Computed values

NiWTe (nickel tungsten telluride) (space group P3m1, trigonal) by BEEF-vdW (remark: without LO-TO splitting) => highest phonon wavenumber at q = 0 (without LO–TO splitting) 188 cm⁻¹
Hf-Au-Al compound HfAuAl (space group Amm2, orthorhombic) by HSEsol => calculated E_gap 0.0 eV
scheelite-type PbWO4 (space group I41/a) by PET-OMat-S (machine-learned potential) => lowest optical-branch frequency at the BZ center (negative for an imaginary mode) 51.74 cm⁻¹
InAl6P6As (space group R3m, rhombohedral), keeping the GaAl6P6As lattice by PET-MAD-S 1.6 (machine-learned potential) (remark: without LO-TO splitting) => highest phonon wavenumber at q = 0 (without LO–TO splitting) 493 cm⁻¹
Sn2Ge3Si3 (space group Pm, monoclinic) by r2SCAN => average distance between Sn and its 4 nearest neighbours 2.629 Å
LaRu2GeSi (space group I4mm, tetragonal) by PBEsol => formation enthalpy -0.8 eV/atom
In4Al2AsSb5 (space group P3m1), -1% biaxial strain in the (0001) plane by r2SCAN => volume per atom 32 Å3/atom
Ba2ZrNbO6 (barium zirconium niobium oxide) (space group Fm-3m, cubic), under 4 GPa pressure by HSEsol => calculated E_gap 0.0 eV
CuGaO2 (copper gallium oxide) (space group C2/m, monoclinic) by HSEsol => calculated E_gap 2.4 eV [measured: CuGaO2 (delafossite): optical gap = 3.6 eV (direct absorption edge)]
C49 TiSi2 (space group Cmcm), -1% biaxial strain in the (100) plane by PBEsol => volume per atom 14 Å3/atom [measured: unstrained TiSi2 (Fddd): volume = 14.14 Å³/atom (diffraction)]
Ta4Cu2Ni (space group Cmmm) by HSE06 => formation enthalpy 0.0 eV/atom
CuAsTe (space group Pmn2_1, orthorhombic) by r2SCAN+rVV10 (remark: doubtful: it includes the strain energy of another functional's geometry) => formation enthalpy 0.0 eV/atom
V3B4 (vanadium boride) (space group Immm, orthorhombic) by MS2 => DOS within ~0.2 eV of EF 0.394 states/eV per atom
Ti3Cu (space group I4/mmm) by r2SCAN => unit-cell edge length a 3.844 Å, length of lattice vector c 8.391 Å, density 5.548 g cm⁻³, average nearest-neighbor distance 2.718 Å
KNaTeBr6 (space group P312, trigonal), under uniaxial strain of -0.5% in the [11-20] direction by r2SCAN => length of lattice vector c 7.029 Å, density 3.375 g cm⁻³, average nearest-neighbor distance 2.815 Å, shortest Br–neighbor distance in the first coordination shell 2.728 Å, largest Br–ligand distance in the first coordination shell 3.307 Å, average lateral strain 0.211 %
Al2Te2ClBr (space group Cm, monoclinic) by HSE06+D3 => calculated E_gap 3.1 eV
MoAs (space group P4/nmm) by r2SCAN => in-plane ρλ product 8.593 10⁻¹⁶ Ω m², bulk resistivity × MFP, c direction 12.81 10⁻¹⁶ Ω m²
In2Ga5P7 (indium gallium phosphide) (space group R3m, rhombohedral) by r2SCAN => electron effective mass 0.15 m_e
ZrSn2SSe5 (space group P3m1) by r2SCAN+rVV10 (remark: without LO-TO splitting) => highest phonon wavenumber at q = 0 (without LO–TO splitting) 308 cm⁻¹
NaBaIrH6 (sodium barium iridium hydride) (space group F-43m, cubic) by HSE06 => calculated E_gap 4.5 eV
Fe-Co-Ni compound FeCoNi2 (space group P4/mmm, tetragonal), (001) biaxial strain, ε = +2% by OFR2 => DOS within ~0.2 eV of EF 0.598 states/eV per atom, average Fermi velocity 3.796 10⁵ m/s, spin polarization near EF -49.91 %, maximum site-projected spin moment 2.823 μ_B, elastic strain energy 8.006 meV/atom, average in-plane normal stress (+ tensile, − compressive) 6.123 GPa
Ta-W compound TaW4 (space group R-3m, rhombohedral) by r2SCAN+rVV10 => DOS within ~0.2 eV of EF 0.360 states/eV per atom
Cu3Au-type Pt3In, (111) biaxial strain, ε = +1.6% by r2SCAN => volume per atom 16 Å3/atom [measured: unstrained Pt3In (Pm-3m): volume = 15.86 Å³/atom (diffraction)]
delafossite YCuO2 (space group R-3m, rhombohedral), shear strain of +4.5% between the [11-20] and [1-100] directions by PBEsol (remark: doubtful: differences from other cells or methods may come from unequal k-meshes, smearings or other settings) => lattice thermal conductivity at room temperature, averaged over x, y and z 14.59 W/(m K), basal-plane (⊥ c) lattice thermal conductivity at room temperature 13.79 W/(m K), phonon thermal conductivity along the c-axis at room temperature 16.17 W/(m K), directionally averaged lattice thermal conductivity at room temperature without isotope scattering 14.75 W/(m K)